Simulation summary

kagome-staircase Ni3V2O8 | HSEsol | calculated smallest direct band-gap energy Eg,dir: 4.00 eV; vs measured: band gap 2.35 eV (Kagome staircase, commensurate antiferromagnetic state, single crystal, 1.6 K, optical absorption)
orthorhombic AgTe (Pnma) | HSE06, corrected for spin-orbit coupling | calculated smallest direct band-gap energy Eg,dir: 0.72 eV; vs measured: band gap 0.73 eV (orthorhombic)
hexagonal CaZnOS (P6_3mc) | optB88-vdW | calculated smallest direct band-gap energy Eg,dir: 2.74 eV; vs measured: optical gap 4.5 eV (the peak of the host exciton's band, not its onset, at 10 K, by luminescence excitation spectroscopy, on a powder)
alpha-NaFeO2-type KBiSe2, lattice parameters and atomic positions from r2SCAN+rVV10 | G₀W₀@PBE | calculated smallest direct band-gap energy Eg,dir: 2.18 eV; vs measured: KBiSe2 (alloy, Fm-3m): band gap 0.84 eV (diffuse reflectance)
rhombohedral AsI3 (R-3), lattice parameters and atomic positions from r2SCAN+rVV10 | HISS | calculated smallest direct band-gap energy Eg,dir: 3.15 eV
KAg2SbS3 (P-1), on the r2SCAN structure | evGW0 | calculated smallest direct band-gap energy Eg,dir: 3.01 eV
NaB15 (Imma), on the HSE06 structure | QSGW with the vertex | calculated smallest direct band-gap energy Eg,dir: 0.90 eV
ferroelectric Sn2P2S6 | PBE | calculated smallest direct band-gap energy Eg,dir: 2.23 eV
corundum-type Mg4Ta2O9, at the r2SCAN geometry | DD-r2SCANH with spin-orbit coupling | calculated smallest direct band-gap energy Eg,dir: 7.29 eV
crednerite CuMnO2, geometry: r2SCAN+U | G₀W₀@HSE06 | calculated smallest direct band-gap energy Eg,dir: 2.44 eV
cubic Na2S | revTPSS | calculated smallest direct band-gap energy Eg,dir: 2.63 eV
orthorhombic BaSm2ZnO5 (Pnma) | HSE06 (remark: 4f levels left out) | calculated smallest direct band-gap energy Eg,dir: 4.58 eV
FeSi-type OsSi (P2_13), at the r2SCAN geometry | PBE0 | calculated smallest direct band-gap energy Eg,dir: 1.87 eV; vs measured: band gap 0.34 eV (direct)
hexagonal Ba4Ge3S9Cl2 (P6_3), lattice parameters and atomic positions from r2SCAN+rVV10 | r2SCAN0 | calculated smallest direct band-gap energy Eg,dir: 4.78 eV; vs measured: band gap 2.91 eV (hexagonal)
wurtzite CuH | PBE0 | calculated smallest direct band-gap energy Eg,dir: 3.09 eV
chalcopyrite CdSiAs2 (I-42d), at the r2SCAN geometry | HSE06 | calculated smallest direct band-gap energy Eg,dir: 1.43 eV; vs measured: band gap 1.55 eV (chalcopyrite, 298 K, direct)
PrScO3 (Pnma), on the r2SCAN structure | G₀W₀@PBE (remark: 4f levels left out) | calculated smallest direct band-gap energy Eg,dir: 6.65 eV; vs measured: band gap 4.74 eV
orthorhombic Cd2SnO4 | r2SCAN+rVV10 | calculated smallest direct band-gap energy Eg,dir: 1.15 eV
orthorhombic SiSe2, lattice parameters and atomic positions from r2SCAN+rVV10 | an optimally tuned hybrid with spin-orbit coupling | calculated smallest direct band-gap energy Eg,dir: 3.67 eV
monoclinic FePS3 (C2/m) | HSE06+D3 (remark: D3 may have made this false) | calculated smallest direct band-gap energy Eg,dir: 2.82 eV
CaTa2O6 (Pnma) | r2SCAN0 | calculated smallest direct band-gap energy Eg,dir: 6.27 eV
monoclinic BaSnS2 (P2_1/c) | HSE06, corrected for spin-orbit coupling | calculated smallest direct band-gap energy Eg,dir: 2.34 eV; vs measured: band gap 2.4 eV (monoclinic)
tetragonal zircon BiVO4 | r2SCANh | calculated smallest direct band-gap energy Eg,dir: 3.60 eV
type-a KCuF3 | HSE06 | calculated smallest direct band-gap energy Eg,dir: 4.61 eV